formula & space group & case & functional & volume per atom [Å^3/atom] & expt. \\
\hline
scandium orthoaluminate (ScAlO$_{3}$) & R32 & (10$\bar{1}$0) plane strained biaxially by -1.5% & rigid-ion Morse (force field) & 9.9 & unstrained ScAlO3 (Pnma): volume 9.30 Å³/atom (293 K, diffraction) \\